PBEsol gives wurtzite GaP (+1% strain applied along the [11-20] axis) a mean strain normal to the load axis of -0.217 %.
r2SCAN gives TiCoSi (P-62m) (-3% uniaxial strain along [1-100]) a N(E) within ~0.2 eV of E$_F$ of 0.630 states/eV per atom.
PBE gives the sodium bismuth oxide Na$_3$BiO$_4$ (No. 121) a volume per atom of 17.6 Å³ per atom. As measured, Na3BiO4 (P2/c) has a volume of 13.08 Å³/atom (diffraction).
PBE gives pyrite-type TiO2 (Pa-3) a theoretical density of 4.520 g/cm^3, a mean distance to the closest neighbouring atom of 2.000 Å, an a-axis lattice constant of 4.896 Å and an average distance from the Ti site to its 6 nearest neighbors of 2.000 Å. In the lab, TiO2 (rutile, P42/mnm) shows a density of 4.3 g/cm³ (specific gravity).
MACE-MPA-0 (machine-learned potential) gives ordered Si$_{0.5}$Ge$_{0.5}$ (No. 194) a volume per atom of 18.4 Å³ per atom.
PBE predicts that MnFePtNi9 (P4mm) has a net magnetization of 1.00 μB per atom.
r2SCAN predicts that Pd2As (Cmc21) has a volume per atom of 15.7 Å³ per atom. Experiment gives Pd2As (Cmc21) a volume of 14.98 Å³/atom (diffraction).
MACE-MPA-0 (machine-learned potential) gives the lutetium aluminum oxide LuAl$_3$O$_6$ (No. 146) a c$_{44}$ of 98.54 GPa, a Poisson's ratio (Voigt–Reuss–Hill average) of 0.276, a v$_L$ (polycrystal) of 7.389 km s⁻¹, a transverse sound velocity v$_t$ of the polycrystalline aggregate of 4.109 km s⁻¹ and a θ$_D$ from the mean sound velocity of 637.7 K.
GW (G0W0@PBE) predicts that FeAs2 (Pnnm) has a computed E$_g$^dir of 0.681 eV.
PET-OMat-S (machine-learned potential) predicts that Ba2 Fe1 O6 Sn1 (P4/mmm) (-0.75% uniaxial strain along [001]) has a volume per atom of 13.9 Å³ per atom.
rSCAN gives ordered Sc$_{0.25}$In$_{0.25}$Al$_{0.5}$N (No. 156) an electron band mass of 0.31 m_e.
PBEsol gives BaTiO3 (P63/mmc) an a-axis lattice constant of 5.755 Å, a c lattice constant of 5.036 Å, a theoretical density of 5.361 g/cm^3 and a mean distance to the closest neighbouring atom of 2.147 Å. Measurements on BaTiO3 (P4mm) find a density of 6 g/cm³ (300 K).
PBEsol+D3 gives AlCl3 (C2/m) (-1% uniaxial strain along [010]) a computed electronic band gap of 4.78 eV.
PBE+D3(BJ) predicts that ordered AlSe$_{0.5}$S$_{0.5}$ (No. 160) has a hole effective mass (harmonic mean over directions) of 0.513 m_e.
WC gives CaCu5-type SrCu$_5$ (remark: doubtful: it includes the strain energy of another functional's geometry) a formation energy per atom of -0.06 eV/atom.
PBE predicts that the lanthanum rhodium arsenide LaRh$_2$As$_2$ (No. 129) (+0.75% equibiaxial strain in (001)) has a N(E) within ~0.2 eV of E$_F$ of 0.735 states/eV per atom, a strain-induced change in total energy of 1.109 meV/atom and an avg. in-plane stress (+ = tension) of 1.114 GPa.